{"compound": "ZrIrSn", "space_group": "#62", "method": "r2SCAN meta-GGA", "theoretical energy gap [eV]": 0.00}
{"compound": "Rb2InSn3O8", "space_group": "#166", "method": "r2SCAN meta-GGA", "phonon-limited resistivity at 300 K along the most conductive direction (r2SCAN) [μΩ·cm]": 34.19, "resistivity anisotropy ρ_max/ρ_min (r2SCAN)": 18.20, "phonon contribution to the resistivity at 77 K (Ziman formula, r2SCAN meta-GGA) [μΩ·cm]": 2.28, "r2SCAN phonon-limited TCR at 300 K [% per K]": 0.467, "r2SCAN Drude scattering time τ at 300 K [fs]": 16.8, "unscreened plasma frequency ωp from the r²SCAN functional [eV]": 2.42}
{"compound": "tantalum carbide", "space_group": "#194", "experimental value": "TaC (B1 (NaCl), Fm-3m): superconducting temperature 10.35 K", "method": "anisotropic Eliashberg theory in PBEsol", "Tc (aniso. Eliashberg) [K]": 0.0}
{"compound": "Nb2Sb2S4F", "space_group": "#166", "method": "vdW-DF-cx", "volume [Å3/atom]": 19.7}
{"compound": "K3Au5Cd2", "space_group": "#65", "method": "r2SCAN meta-GGA", "magnetic moment per atom [μ_B/atom]": 0.00}
{"compound": "SmCuO3", "space_group": "#167", "method": "r2SCAN meta-GGA", "remark": "4f moments left out", "largest local moment [Bohr magnetons]": 0.74, "saturation magnetization [T]": 0.00, "energy of the lowest non-ferromagnetic order relative to the ferromagnetic state [meV per magnetic atom]": -114}
{"compound": "LiLaSb2", "space_group": "#129", "method": "r2SCAN meta-GGA", "mass density [g/cm³]": 5.99, "Fermi-level density of states [per eV per atom]": 0.153}
{"compound": "PdPtS2", "space_group": "#84", "method": "r2SCAN meta-GGA", "mass density [g/cm³]": 8.74, "crystal binding energy relative to isolated atoms [eV per atom]": 4.41}
{"compound": "Sn4P3S", "space_group": "Pm-3m", "method": "the RPA on the rivals' mixture (on r2SCAN's orbitals)", "RPA energy relative to competing phases [meV atom⁻¹]": 45}
{"compound": "aluminum antimonide", "method": "r2SCAN+rVV10", "magnetic moment per atom [μ_B/atom]": 0.00}
{"compound": "MgCo3SiB", "space_group": "#189", "method": "r2SCAN meta-GGA", "remark": "the magnetic order is undecided", "magnetic moment per atom [μ_B/atom]": 0.00}
{"compound": "Rb2KBiF6", "space_group": "Fm-3m", "experimental value": "volume 20.56 Å³/atom (diffraction)", "method": "HSE06 hybrid DFT", "volume [Å3/atom]": 21.9}
{"compound": "Ti2PdN", "space_group": "#194", "method": "r2SCAN meta-GGA", "enthalpy of formation [eV per atom]": -1.24}
{"compound": "sulvanite-type copper vanadium telluride", "space_group": "#215", "method": "r2SCAN meta-GGA", "remark": "without LO-TO splitting", "top zone-centre optical mode [cm-1]": 293}
{"compound": "K2Hg2I", "space_group": "P63/mmc", "method": "r2SCAN+rVV10", "volume [Å3/atom]": 36.9}
{"compound": "Li2CrO2F", "space_group": "#164", "method": "r2SCAN+U", "magnetic moment per atom [μ_B/atom]": 0.00}